At the DFT-PBE level, Cu2FeSnSe4 [Fmm2] (-1.6% biaxial strain in the (100) plane) shows a density of states within about 0.4 eV of the Fermi level of 0.411 states/eV per atom, a largest spin moment on one atom of 3.091 μB, an energy relative to the unstrained cell of 3.698 meV/atom and a mean in-plane stress, positive in tension of -1.560 GPa.
At the DFT-PBEsol level, HfTi2ZrO8 [Pmm2] (+5.4% shear strain between [010] and [001]) shows a mean distance to the nearest neighbour of 1.979 Å, a shortest distance from Hf to its first shell of neighbours of 2.011 Å and a longest distance from Hf to its first shell of neighbours of 2.137 Å.
At the DFT-HSE06 level, InLi3O2 [Cmme] shows a theoretical band gap of 0.00 eV.
According to DFT (LDA), SnSb7 [R3m, No. 160] ([11-20] axis strained uniaxially by +0.5%) has a density of states within about 0.2 eV of the Fermi level of 0.327 states/eV per atom, an energy relative to the unstrained cell of 0.118 meV/atom and a uniaxial stress, positive in tension of 0.288 GPa.
According to PBE+U, TlCu6VO8 [Imm2, No. 44] has a net magnetic moment of 0.23 μB per atom.
According to PET-MAD-S 1.6 (machine-learned potential), LaYSb2 [P4/mmm, No. 123] has a formation energy of -1.43 eV per atom.
At the rev-vdW-DF2 level, BaSr2Nb3O9 [P4/mmm, No. 123] ((001)-plane biaxial strain: -2.25%) shows a mean in-plane stress, positive in tension of -9.646 GPa.
According to DFT-PBEsol, anatase hafnium dioxide has a bulk modulus of 197 GPa. In the lab, HfO2 (PbCl2 type, Pnma) shows a bulk modulus of 340 GPa.
At the DFT-PBE level, indium(III) arsenide ([111] axis strained uniaxially by +2%) shows a lowest optical phonon at the zone centre (negative if imaginary) of 195.3 cm⁻¹.
At the DFT-PBE level, LiTi3O4 [Cmmm, No. 65] (at 5 GPa) shows a volume of 9.0 Å³ per atom.
According to rev-vdW-DF2, MoVSe4 [P-6m2] (on the lattice of MoVS4) has a net magnetic moment of 0.08 μB per atom.
At the PET-OMat-S+D3(BJ) (machine-learned potential) level, GeSiO4 [Cmmm, No. 65] (ε_biax = +2% in the (001) plane, all other strains zero) shows an energy relative to the unstrained cell of 10.17 meV/atom and a mean in-plane stress, positive in tension of 8.716 GPa.
At the PET-OMat-S (machine-learned potential) level, NbMnN [I41md] (+1% biaxial strain in the (001) plane) shows an energy relative to the unstrained cell of 2.836 meV/atom and a mean in-plane stress, positive in tension of 3.483 GPa.
At the PET-OMAD-S (machine-learned potential) level, Al5GaN6 [P4/mmm, No. 123] shows a shear modulus (Hill average) of 201.3 GPa, a Young's modulus (Hill average) of 478.0 GPa, an elastic constant C11 of 581.1 GPa, an elastic constant C12 of 19.92 GPa, an elastic constant C13 of 169.4 GPa and an elastic constant C33 of 413.8 GPa.
According to DFT-PBE, WMo [Cmme, No. 67] has a density of states within about 0.2 eV of the Fermi level of 0.553 states/eV per atom, a mean Fermi velocity of 7.197 10⁵ m/s, a shear modulus (Hill average) of 134.4 GPa, a Young's modulus (Hill average) of 348.0 GPa, a Poisson's ratio (Hill average) of 0.294 and a longitudinal speed of sound in a polycrystal of 5.636 km/s.
At the PET-OMAD-S (machine-learned potential) level, cubic BZO [Pm-3m, No. 221] ([111] axis strained uniaxially by +1.6%) shows an energy relative to the unstrained cell of 2.374 meV/atom and a uniaxial stress, positive in tension of 3.234 GPa.
According to DFT-PBEsol, europium hexaboride [Pm-3m, No. 221] has a net magnetic moment of 0.97 μB per atom. Experiment gives EuB6 (Pm-3m) a net moment of 1 μB/atom.
According to DFT-PBEsol, Sn2HfZrO6 [P4/mmm, No. 123] (at the lattice parameters of Pb2HfZrO6) (remark: doubtful) has a mean electron effective mass of 0.24 electron masses.
According to vdW-DF-C09, LiIrGa2 [Fm-3m] (-3% biaxial strain in the (001) plane) has a density of states within about 0.2 eV of the Fermi level of 0.395 states/eV per atom and a mean Fermi velocity of 7.763 10⁵ m/s.
At the DFT-HSE06 level, Al2SeS [P-6m2] (-0.75% biaxial strain in the (0001) plane) shows a theoretical smallest direct gap of 3.072 eV.
At the DFT-r2SCAN level, CaAuNiP2 [I-4m2] shows a density of states within about 0.2 eV of the Fermi level of 0.263 states/eV per atom.
At the MACE-MPA-0 (machine-learned potential) level, Pt2Pd3Ge2Sn3 [P3m1, No. 156] (at 2 GPa) shows a volume of 20.3 Å³ per atom.
At the PET-OMat-S (machine-learned potential) level, actinium trichloride [P63/m, No. 176] shows a volume of 29.7 Å³ per atom. In experiments on it, the volume is 28.74 Å³/atom (diffraction).
At the DFT-PBE level, LiLaMgP2 [Pmmm] shows a formation energy of -0.89 eV per atom.